[DFT-r2SCAN] tetragonal iron distannide (101) surface in I4/mcm, No. 140, 4.1 Å thick film (remark: not the ground state): electronic density of states near the Fermi level (within about 0.2 eV) = 0.608 states/eV per atom, spin polarization around the Fermi energy = 7.12 %, maximum local spin moment = 2.660 μB
[PET-OMat-S (machine-learned potential)] monoclinic IrPt₂PdSi₄ in Pm, No. 6: Hill shear modulus = 73.43 GPa, Hill-averaged Young's modulus = 193.6 GPa
[DFT-PBEsol] corundum-type indium sesquioxide in R3̄c, No. 167: ΔHf = -1.66 eV atom⁻¹; vs observed: formation enthalpy = -1.9193 eV/atom (α, 298 K)
[DFT (LDA)] Mo₄S₆TeSe, 2D sheet (remark: doubtful): ionization potential (IP) = 6.03 eV
[DFT-PBE] rhombohedral ordered PtS₀.₅Te₀.₅ in R3m, No. 160 (remark: doubtful: it includes the strain energy of another functional's geometry): ΔHf = -0.24 eV atom⁻¹
[DFT-PBE] trigonal CaAgAs in P31m, No. 157: calculated HOMO-LUMO energy gap ΔEHL = 0.096 eV
[PBE+D3(BJ)] monoclinic BiSbTe₃ in Cm, No. 8, 2D sheet, thickness 1 layer: ΔHf = -0.09 eV atom⁻¹
[DFT-r2SCAN] Hf2TiC3 in P-3m1, neutral Ti vacancy, 24-atom cell: average outward relaxation of the first-neighbor shell around the defect = 0.093 Å, max. displacement of host atoms = 0.094 Å
[DFT (LDA)] NiZn, (110)-oriented film, ca. 12 Å thick, outermost zinc exchanged for lithium: WF = 3.77 eV
[revPBE] CuSe, (110) film, about 8 Å thick, with Te for the outermost Se: WF = 4.91 eV
[DFT-PBEsol] rocksalt cadmium(II) oxide: average volume per atom = 12.9 Å^3/atom; vs observed: volume = 12.94 Å³/atom (diffraction)
[DFT-PBEsol] A-type yttrium(III) oxide (112̄0) surface in P3̄m1, No. 164, 5.5 Å thick film: ionization potential (IP) = 3.85 eV
[r²SCAN+rVV10] rhombohedral GeSb₂SeTe₃ in R3m, No. 160 (remark: doubtful: it includes the strain energy of another functional's geometry): ΔHf = -0.10 eV atom⁻¹
[rSCAN] orthorhombic In₄NSb₃ in Amm2, No. 38: electronic density of states near the Fermi level (within about 0.4 eV) = 0.272 states/eV per atom
[HSEsol] hexagonal WSn₂ (0001) surface in P6₂22, No. 180, 10.0 Å thick film: calculated E_gap = 0.00 eV
[rev-vdW-DF2] monoclinic Sc₃Ga₂AlN₆ in Cm, No. 8, neutral Ga vacancy (site 2 of 2), 36 atoms/cell (remark: doubtful): net spin magnetic moment per cell = 1.019 μB
[PBE+D3(BJ)] PbCdTe2 in R3m, sheet, 2 layers (remark: doubtful): ionization potential (IP) = 5.46 eV
[DFT-PBE] cubic ordered Sc₀.₇₅Al₀.₂₅N in Pm3̄m, No. 221, neutral O interstitial, 32 atoms per supercell, pure elements as reference (remark: doubtful: it includes the strain energy of another functional's geometry): defect formation energy = 1.39 eV
[DFT-PBEsol] rhombohedral Al₂InGaO₆ in R3, No. 146, Si dopant on a Ga site, substituted fraction x = 1/4: energy of substitution = -0.19 eV
[HSE06@PBE] Sn2Ge2SeTe3 in Cm, (010) surface, 4.3 Å film: calculated E_gap = 1.22 eV
[DFT-PBEsol] monoclinic ordered Si₀.₅Sn₀.₃₇₅Ge₀.₁₂₅ in Pm, No. 6: mass density = 4.410 g cm⁻³, average nearest-neighbour interatomic distance = 2.470 Å, lattice constant a = 7.209 Å, unit-cell parameter b = 4.163 Å, c-axis length = 13.79 Å, angle β between the conventional lattice vectors a and c = 100.0 degrees
[LAK] orthorhombic NiSi₃P₄ in Fmm2, No. 42, neutral Li interstitial, (110) biaxial strain ε = +0.75%, 32-atom cell, relative to the pure elements (remark: doubtful: it includes the strain energy of another functional's geometry): defect formation energy = 0.98 eV
[DFT-HSE06] monoclinic InGa₂P₂As in Cm, No. 8, neutral As vacancy, 36 atoms/cell (remark: doubtful): calculated widest DOS gap near the Fermi level EF = 1.031 eV, net spin magnetic moment per cell = 0.494 μB, maximum local spin moment = 0.056 μB
[DFT-PBEsol] orthorhombic Ta₂NbN₃ in Amm2, No. 38, Cl dopant on a N site (next to 2 Nb and 4 Ta), substituted fraction x = 1/15: electronic density of states near the Fermi level (within about 0.4 eV) = 0.194 states/eV per atom
[DFT-PBEsol] trigonal ordered In₀.₅Ga₀.₅N (112̄0) surface in P3m1, No. 156, 5.0 Å thick film: electron affinity χ = 4.71 eV
[HSEsol] Tl3Al3Se5Te in Cm, Ti substituting for Al (site 3 of 3), 1 in 9 (remark: doubtful: the step to a band edge, which was taken from another method's bands, may not hold here): calculated widest DOS gap near the Fermi level EF = 1.241 eV, calculated HOMO-LUMO energy gap ΔEHL = 1.241 eV
[DFT-PBEsol] hexagonal HfRe₂ (101̄0) surface in P6₃/mmc, No. 194, 4.5 Å thick film: average nearest-neighbour interatomic distance = 2.626 Å, distance between the top and bottom atomic planes of the slab = 2.891 Å, closest atom–atom distance = 2.378 Å
[DFT-PBEsol] trigonal Zn₆As₃BrCl₂ (101̄0) surface in P31m, No. 157, 18.5 Å thick film: surface energy = 0.11 J/m2
[DFT-PBEsol] hexagonal Rb3Sb in P63/mmc, Se substituting for Sb, 1 in 6: lattice constant a = 6.264 Å, c-axis length = 11.14 Å, ⟨d⟩ from the doped site to its 11 NNs = 3.908 Å, relative change in volume per atom = -0.679 %
[DFT-r2SCAN] β-molybdenum digermanide (101) surface, 15.5 Å thick film: WF = 4.93 eV
[DFT (LDA)] Ba2TiNbS6 in P-3m1, (10-10) surface, 11.5 Å film: WF = 3.97 eV
[LDA+U] rhombohedral manganese metastannate in R3c, No. 161 (remark: not the ground state): total magnetic moment per atom = 1.00 μB/atom